Simulation summary

Calculations on alpha-Si₃N₄ with HSE06@PBE yield a calculated band gap of 6.1 eV. Experiment gives it an optical gap of 5.6 eV (powder, diffuse reflectance edge).
With r2SCAN, we obtain for geikielite (MgTiO₃) (R3̄, #148) a calculated band gap of 4.1 eV. Experiment gives it a band gap of 3.7 eV (geikielite).
Calculations on a sheet of GeTe (-3% biaxial strain in its plane) with HSE06@PBE yield a calculated band gap of 0.3 eV.
Calculations on Nb2TiVO8 (Cm) (-0.8% biaxial strain in the (001) plane) with HSE06 yield a calculated band gap of 0.0 eV.
Calculations on rutile MgF2 (P42/mnm) (+2% biaxial strain in the (001) plane, other dimensions held) with HSE06@PBE yield a calculated band gap of 8.9 eV. As measured, unstrained MgF2 (P42/mnm) has a band gap of 12.4 eV (reflectance).
With HSE06@PBE, we obtain for Ba₂ZrSnO₆ (P4/mmm, #123) (at the lattice parameters of Pb₂ZrSnO₆) a calculated band gap of 5.1 eV. As measured, unstrained BaZr0.5Sn0.5O3 (alloy, Pm-3m) has a band gap of 4.2 eV (UV-vis diffuse reflectance at room temperature).
Calculations on In₂GaP₂Sb (P3m1, #156) (at the lattice parameters of In₂GaAs₂Sb) with PBE+D4 yield a calculated band gap of 0.0 eV.
With r2SCAN+SOC, we obtain for Zr2CSi (Pmmn) a calculated band gap of 0.0 eV.
Calculations on Pb₈C₇Ge (P3m1, #156) (4 GPa) with LDA yield a calculated band gap of 0.0 eV.
Calculations on CaHCl (P4/nmm) with GW (G0W0@LDA) yield a calculated band gap of 6.2 eV.
Calculations on PtRu₂NiSi₄ (Pm, #6) with PBEsol yield a calculated band gap of 0.0 eV.
Calculations on BiSb₆ (C2/m, #12) with WC yield a calculated band gap of 0.0 eV.
Calculations on Si₂CGe (P3m1, #156) (under uniaxial strain of -2.4% in the [0001] direction) with r2SCAN yield a calculated band gap of 0.0 eV.
Calculations on w-BN (P6₃mc, #186) (+1% equibiaxial strain in (101̄0)) with HSE06+D3(BJ) yield a calculated band gap of 6.5 eV. In experiments on unstrained BN (hexagonal, P63/mmc), the band gap is 6.4 eV (approximate).
With HSE06@PBE, we obtain for a sheet of WTe2 a calculated band gap of 1.7 eV.
With PBE0@PBE, we obtain for ZrSi2O6 (C222) a calculated band gap of 7.5 eV.